Simulation summary

| Compound | Space group | Case | expt. | Functional | Remark | Highest zone-center phonon frequency [cm-1] |
|---|---|---|---|---|---|---|
| Ge2SSe | I-42d | - | - | PBEsol | without LO-TO splitting | 206 |
| LaIrZn | P-6m2 | - | - | PET-OMAD-S (machine-learned potential) | without LO-TO splitting | 211 |
| 33R-silicon carbide | R3m | +0.5% isotropic strain within the (11-20) plane | unstrained SiC (3C (zinc blende), F-43m): highest zone-centre phonon = 797.5 cm⁻¹ (292 K, FTIR reflectance) | r2SCAN | without LO-TO splitting | 956 |
| Ru5Si | Cmmm | - | - | r2SCAN | without LO-TO splitting | 268 |
| NaGaS2 | I-42d | - | - | PET-MAD-S 1.6 (machine-learned potential) | without LO-TO splitting | 371 |
| TlCdAsCl6 | P312 | - | - | PBEsol | without LO-TO splitting | 254 |
| PdNi<sub>2</sub>Al | P4/mmm | under 2.5 GPa pressure | - | PBEsol | without LO-TO splitting | 318 |
| Ba<sub>2</sub>SrB<sub>2</sub>O<sub>6</sub> | R-3m | - | - | r2SCAN | without LO-TO splitting | 1226 |
| Cs<sub>2</sub>HfBr<sub>5</sub>I | I4mm | - | - | r2SCAN | without LO-TO splitting | 196 |
| 2H-copper aluminum oxide | P6<sub>3</sub>/mmc | -3% strain applied along the [1-100] axis | unstrained CuAlO2 (delafossite, R-3m): highest zone-centre phonon = 767 cm⁻¹ (powder, Raman spectroscopy) | r2SCAN | without LO-TO splitting | 880 |
| Zr<sub>3</sub>V<sub>2</sub>CN<sub>4</sub> | P3m1 | - | - | PET-OMat-S (machine-learned potential) | without LO-TO splitting | 648 |
| TiZr<sub>4</sub>Zn<sub>3</sub> | P4/mmm | - | - | PET-OMat-S (machine-learned potential) | without LO-TO splitting | 224 |
| Rb2MgSiTe4 | I-42m | - | - | r2SCAN | without LO-TO splitting | 351 |
| LiYS<sub>2</sub> | I4<sub>1</sub>/amd | - | - | HSE06 | without LO-TO splitting | 295 |
| VF2Cl2 | P2/c | at 6 GPa | - | r2SCAN+D3(BJ) | without LO-TO splitting | 603 |
| PbSn<sub>4</sub>Te<sub>5</sub> | R-3m | - | - | MACE-MPA-0 (machine-learned potential) | without LO-TO splitting | 131 |